First-principles data

At the r²SCAN level, NbTaY₂O₈ in P2 shows a mean distance from the Y site to its 8 nearest neighbours of 2.367 Å.

According to M06-HF, HfSi₃C₄ in Amm2 (Imm2 ordered phase, 42% dissimilar pairs) has a computed band gap of 6.70 eV.

At the MACE-MPA-0 (machine-learned potential) level, SnNi₉Fe₂ in P4/mmm shows a formation energy of -0.11 eV/atom.

According to HLE17, Pb₂Cd₂SbPAs₂ in P1 has a computed band gap of 0.00 eV.

According to mBEEF, In₃PtNi in P2/m has a density of states within about 0.2 eV of the Fermi level of 0.263 states/eV per atom.

At the TASK level, HfSrSe₃ in Amm2 (remark: doubtful) shows a hole mass (harmonic mean over directions) of 0.623 m_e.

According to r²SCAN, PbHgAg₂Se₄ in Pmn2₁ has a volume of 29.0 Å³/atom.

At the PBEsol level, HfTiSi in P4/nmm (remark: without LO-TO splitting) shows a highest zone-center phonon of 366 cm-1.

At the PET-OMat-S (machine-learned potential) level, CdBaNaSb in P4/nmm shows a volume of 33.9 Å³/atom.

At the N12 level, ZrTiCo2 in Fm-3m (-1.6% biaxial strain in the (111) plane) shows a density of states within about 0.2 eV of the Fermi level of 1.278 states/eV per atom, a mean Fermi velocity of 2.843 10⁵ m/s, a spin polarisation near the Fermi level of -6.59 %, a largest spin moment on one atom of 0.498 μB, an energy relative to the unstrained cell of 3.076 meV/atom and a mean in-plane stress, positive in tension of -1.500 GPa.

According to PET-MAD-S 1.6 (machine-learned potential), Pt₃Hf₅ in P-4m2 has a volume of 18.5 Å³/atom.

At the PET-MAD-S 1.6 (machine-learned potential) level, CdV₈ in I4/mmm shows a formation energy of 0.08 eV/atom.

At the PBEsol level, Bi₂Ba₃As₄ in C2/c shows a volume of 33.4 Å³/atom.

According to BLYP, monoclinic BaBiO3 in C2/m has a volume of 18.2 Å³/atom. Experimentally, it has a volume of 16.35 Å³/atom (diffraction).

At the LDA level, NiNb₇ in Im-3m (keeping the V₇Ni lattice) shows a density of states within about 0.2 eV of the Fermi level of 0.695 states/eV per atom and a largest spin moment on one atom of 0.000 μB.

At the r2SCAN+rVV10 level, RhYLiSb in F-43m shows a volume of 18.0 Å³/atom.

According to HSE06+D3(BJ), C₇H₁₁NO₅ in P-1 (ε = +2% along [010], all other strain components zero) (remark: doubtful: the cell may not be fully relaxed) has an energy relative to the unstrained cell of 0.110 meV/atom.

At the PBEsol level, Ga₃NAs₂ in P3m1 shows a volume of 18.8 Å³/atom.

At the PET-OMat-S (machine-learned potential) level, MgGe₂ in R-3m shows a formation energy of -0.04 eV/atom.

At the HISS level, C₇H₉NO₂Se in P1 (remark: doubtful) shows a hole mass (harmonic mean over directions) of 2.751 m_e.

At the PBEsol level, Hf4Se in Pm-3m shows a Poisson's ratio (Hill average) of 0.293, a longitudinal speed of sound in a polycrystal of 4.222 km/s, a transverse speed of sound in a polycrystal of 2.282 km/s and an elastic Debye temperature of 266.3 K.

According to DD-r2SCANH, BaZrO3 in I4/mcm (+2.25% shear strain between [100] and [001]) has a computed smallest direct gap of 5.518 eV and a median energy of the optical transitions of 10.74 eV. In the lab, unstrained BaZrO3 (cubic perovskite, Pm-3m) shows a smallest direct gap of 5.3 eV (Γ-Γ).

According to HSE06+BSE, TaAg₂PO₆ in C2/m has a binding energy of the lowest direct exciton of 0.702 eV and a refractive index at 589 nm with excitons of 1.937.

At the MACE-MPA-0 (machine-learned potential) level, AgNa₂CsO₂ in I4/mmm shows a volume of 19.9 Å³/atom.

At the MVS level, Hg4Se3S in Cc shows a median energy of the optical transitions of 5.040 eV.

According to PBEsol, TaNO in C2/m (shear strain of +1.5% between the [100] and [010] directions) has a computed band gap of 2.19 eV. Measurements on unstrained TaNO (C2/m) find an optical gap of 2.15 eV (roughly, at an unstated temperature).

At the PBEsol level, La6FeBi2 in P-62m shows a volume of 29.9 Å³/atom.

At the r²SCAN level, In₄CdMgSe₈ in R3m (remark: doubtful: the gap is so narrow that the bands may be crossed or inverted) shows a computed band gap of 0.13 eV.

At the r2SCAN0 level, ZnCs₂ClI₃ in Immm shows a computed band gap of 3.68 eV.

At the PBEsol level, MnHf₄ in Ibam ((001)-plane biaxial strain: -1%) shows a longest distance from Hf to its first shell of neighbours of 3.467 Å and a strain normal to the (001) plane of 1.178 %.

According to PBEsol, Lu2Pb2O7 in Fd-3m (on the lattice of Lu2Ru2O7) has an onset of strong absorption (10 per μm) of 2.884 eV, a reflectance at 589 nm of 19.98 %, a refractive index at 589 nm of 2.615, an extinction coefficient at 589 nm of 0.069, a refractive index at 193 nm of 2.647 and an extinction coefficient at 193 nm of 0.712.

According to PET-MAD-S 1.6 (machine-learned potential), alpha-WC has a formation energy of -0.22 eV/atom. Experimentally, it has a formation enthalpy of -41 kJ/mol, or -0.212 eV/atom (298 K).